Calculated properties

Task: estimate the DFT-r2SCAN result for Sn<sub>2</sub>PbSSe<sub>2</sub> (P-3m1).
Answer: cell length a 4.244 Å, lattice constant c 10.39 Å, D<sub>calc</sub> 6.499 g/cm^3 and average nearest-neighbour interatomic distance 2.978 Å

As measured, MoAs2 (C2/m) has a = 9.064, b = 3.295, c = 7.715 Å (on the paper's own axes).
Task: estimate the DFT-r2SCAN result for MoAs<sub>2</sub> (C2/m) (+0.8% (001) biaxial strain).
Answer: cell length a 9.142 Å, length of lattice vector b 3.353 Å, lattice constant c 7.719 Å, D<sub>calc</sub> 7.936 g/cm^3, average nearest-neighbour interatomic distance 2.558 Å and shortest center-to-vertex distance in the As coordination polyhedron 2.459 Å

Task: estimate the DFT-r2SCAN result for GaIn<sub>3</sub>As<sub>3</sub>Sb (Pm) (under uniaxial strain of +1.5% in the [001] direction).
Answer: cell length a 7.504 Å, length of lattice vector b 4.295 Å, lattice constant c 7.628 Å, D<sub>calc</sub> 5.472 g/cm^3, average nearest-neighbour interatomic distance 2.592 Å and shortest center-to-vertex distance in the Sb coordination polyhedron 2.658 Å

Task: estimate the DFT-r2SCAN result for CuScBaS<sub>3</sub> (Cmcm).
Answer: cell length a 3.894 Å, length of lattice vector b 13.45 Å, lattice constant c 9.805 Å, D<sub>calc</sub> 4.425 g/cm^3 and average nearest-neighbour interatomic distance 2.489 Å

Task: estimate the DFT-r2SCAN result for GaZr<sub>2</sub>P (R-3m).
Answer: cell length a 3.734 Å, lattice constant c 19.27 Å, D<sub>calc</sub> 6.061 g/cm^3 and average nearest-neighbour interatomic distance 2.661 Å

Task: estimate the DFT-r2SCAN result for CoZrSi (P4/nmm).
Answer: cell length a 3.738 Å, lattice constant c 6.398 Å, D<sub>calc</sub> 6.622 g/cm^3, average nearest-neighbour interatomic distance 2.458 Å and average distance from Zr to its 9 nearest neighbors 2.798 Å

Task: estimate the DFT-r2SCAN result for Nb<sub>7</sub>Ta<sub>2</sub> (C2/m) (-1% (100) biaxial strain).
Answer: cell length a 13.81 Å, length of lattice vector b 4.622 Å, lattice constant c 5.433 Å, D<sub>calc</sub> 10.42 g/cm^3, average nearest-neighbour interatomic distance 2.820 Å and shortest center-to-vertex distance in the Nb coordination polyhedron 2.809 Å

Q: What does DFT-PBEsol give for ScMg<sub>2</sub>Ge (P4/mmm)?
A: The cell length a is 4.140 Å, the lattice constant c is 4.445 Å, the D<sub>calc</sub> is 3.623 g/cm^3 and the average nearest-neighbour interatomic distance is 2.927 Å.

Q: What does DFT-r2SCAN give for Ca<sub>5</sub>SrSb<sub>3</sub>At<sub>3</sub> (Cm) (pressure: 6 GPa)?
A: The cell length a is 7.784 Å, the length of lattice vector b is 13.48 Å, the lattice constant c is 7.669 Å, the D<sub>calc</sub> is 5.628 g/cm^3, the average nearest-neighbour interatomic distance is 3.062 Å and the avg. NN distance at the Sb site (6 neighbors) is 3.012 Å.

Q: What does DFT-r2SCAN give for MoRuNi2 (Pmm2)?
A: The cell length a is 2.654 Å, the length of lattice vector b is 4.164 Å, the lattice constant c is 4.503 Å, the D<sub>calc</sub> is 10.49 g/cm^3 and the average nearest-neighbour interatomic distance is 2.525 Å.

Task: estimate the DFT-r2SCAN result for RhSrKF<sub>6</sub> (P312) (+1% (11-20) biaxial strain).
Answer: cell length a 5.870 Å, lattice constant c 5.095 Å, D<sub>calc</sub> 3.795 g/cm^3, average nearest-neighbour interatomic distance 2.105 Å, shortest center-to-vertex distance in the K coordination polyhedron 2.509 Å and distance from potassium to the furthest atom in its first coordination sphere 2.516 Å

Q: What does DFT-r2SCAN give for InMg<sub>2</sub>N (R-3m)?
A: The cell length a is 3.219 Å, the lattice constant c is 22.66 Å, the D<sub>calc</sub> is 4.347 g/cm^3 and the average nearest-neighbour interatomic distance is 2.396 Å.

Task: estimate the DFT-HSE06 result for GeCu<sub>2</sub>O<sub>4</sub> (Fddd) (-1% (110) biaxial strain).
Answer: cell length a 5.554 Å, lattice constant c 9.817 Å, D<sub>calc</sub> 5.785 g/cm^3, average nearest-neighbour interatomic distance 1.811 Å, shortest center-to-vertex distance in the Cu coordination polyhedron 1.928 Å and distance from copper to the furthest atom in its first coordination sphere 1.947 Å

Task: estimate the r2SCAN+D3(BJ) result for MoW<sub>3</sub>S<sub>5</sub>Se<sub>3</sub> (P3m1).
Answer: cell length a 3.216 Å, lattice constant c 25.30 Å, D<sub>calc</sub> 7.658 g/cm^3 and average nearest-neighbour interatomic distance 2.437 Å

Q: What does DFT-r2SCAN give for Al<sub>4</sub>AsSb<sub>3</sub> (Amm2) (pressure: 3 GPa)?
A: The cell length a is 4.220 Å, the length of lattice vector b is 8.445 Å, the lattice constant c is 11.93 Å, the D<sub>calc</sub> is 4.283 g/cm^3, the average nearest-neighbour interatomic distance is 2.538 Å and the shortest center-to-vertex distance in the Al coordination polyhedron is 2.473 Å.

Task: estimate the HSE06+D3 result for TeP<sub>2</sub>O<sub>6</sub>F<sub>2</sub> (P-3).
Answer: cell length a 5.213 Å, D<sub>calc</sub> 3.352 g/cm^3 and average nearest-neighbour interatomic distance 1.574 Å